First-principles data

crystal  symmetry  case  theory  remark  result  experimental value
Na4SeSO8  F222  -3.6% uniaxial strain along [100], other dimensions held  DFT (r2SCAN)  -  theoretical smallest direct gap 4.842 eV  -
C1 O2  P6422  -  DFT (PBE)  -  volume 8.3 Å³/atom  C1 O2 (Pa-3): volume = 14.82 Å³/atom (150 K, diffraction)
Bi1 Ni2 Sn1  P-6m2  -  MACE-MPA-0 (machine-learned potential)  -  elastic constant C44 60.13 GPa; Poisson's ratio (Hill average) 0.295; longitudinal speed of sound in a polycrystal 3.837 km/s; transverse speed of sound in a polycrystal 2.069 km/s; elastic Debye temperature 258.8 K  -
Ag1 Al1  P-6m2  biaxially strained by +1% in the (0001) plane  DFT (PBEsol)  -  volume 16.3 Å³/atom  unstrained Ag1 Al1 (R-3m): volume = 17.18 Å³/atom (diffraction)
Cr1 N1  P-6m2  -  PET-MAD-S 1.6 (machine-learned potential)  -  shear modulus (Hill average) 158.7 GPa; Young's modulus (Hill average) 397.5 GPa; elastic constant C11 492.0 GPa; elastic constant C12 142.3 GPa; elastic constant C13 122.1 GPa; elastic constant C33 667.9 GPa  Cr1 N1 (Fm-3m): Young's modulus = 400 GPa (298 K)
Ba2 Hf4 O12 Pb1 Sr1  I4/mmm  -0.8% [100] uniaxial strain  DFT (r2SCAN)  -  lattice constant c 16.57 Å; density 8.678 g/cm³; mean distance to the nearest neighbour 2.229 Å; shortest distance from Ba to its first shell of neighbours 2.903 Å; longest distance from Ba to its first shell of neighbours 2.955 Å; mean transverse strain 0.212 %  -
Ba1 O6 Sr1 Ti2  Fm-3m  +3% shear deformation between [110] and [001]  DFT (PBE)  -  theoretical band gap 1.72 eV  Ba1 O6 Sr1 Ti2 (alloy, Pm-3m): band gap = 3.46 eV (film, optical absorption edge)
FeNbS4  P2/m  -  rev-vdW-DF2  -  volume 17.5 Å³/atom  -
Ba1 Mn1 O5 Y2  Immm  +1.6% [100] uniaxial strain  DFT (PBEsol)  -  longest distance from Y to its first shell of neighbours 2.436 Å  -
Cd1 O6 Sn2 Zn1  R3  +2.4% [0001] uniaxial strain  DFT (PBE)  -  energy relative to the unstrained cell 2.464 meV/atom; uniaxial stress, positive in tension 2.990 GPa  -
Cl2 O1 Sr2  Cmmm  fixed Ba2OCl2 cell  mBJ  doubtful  hole mass (harmonic mean over directions) 4.913 m_e  -
ordered Nb0.5Ta0.5Si  Cmmm  -  PET-MAD-S 1.6 (machine-learned potential)  without LO-TO splitting  highest zone-center phonon frequency 387 cm-1  -
Al1 Ga2 In3 N6  P3m1  -  GFN1-xTB (tight binding)  -  volume 14.9 Å³/atom  -
Bi1 Sb2 Sc1 Te6  -  two-dimensional (2D) nanosheet  DFT-LDA  doubtful  ionization energy 5.06 eV  -
famatinite Cu3SbS4  -  -  DFT (r2SCAN)  -  density of states within about 0.2 eV of the Fermi level 0.143 states/eV per atom  -
Br6 Hg1 Sn1  -  two-dimensional (2D) nanosheet  LDA+U  doubtful  hole mass (harmonic mean over directions) 1.199 m_e  -
Eu5Au2Bi  I4/mcm  -  PBE+U  -  formation energy -0.72 eV/atom  -
WMo3Se8  Pmm2  -  rev-vdW-DF2  -  volume 20.6 Å³/atom  -
Ba1 O6 Sr1 Zr2  Imm2  under 20 GPa  HSE03  -  theoretical band gap 5.07 eV  -
TaNbS5  Pm  -  DFT (PBEsol)  -  density of states within about 0.2 eV of the Fermi level 0.576 states/eV per atom  -
Fe2 Ni1 Pt1  P2/m  -1.5% [010] uniaxial strain  DFT (PBE)  -  volume 12.7 Å³/atom  -
MgAg  Cmcm  -  DFT (PBEsol)  without LO-TO splitting  highest zone-center phonon frequency 239 cm-1  -
α-PtO2  P-3m1  -  rev-vdW-DF2  -  theoretical smallest direct gap 1.861 eV  -
Bi2Pd  I4/mmm  -1.2% biaxial strain in the (001) plane  DFT (PBEsol)  -  density of states within about 0.2 eV of the Fermi level 0.400 states/eV per atom; mean Fermi velocity 9.096 10⁵ m/s  -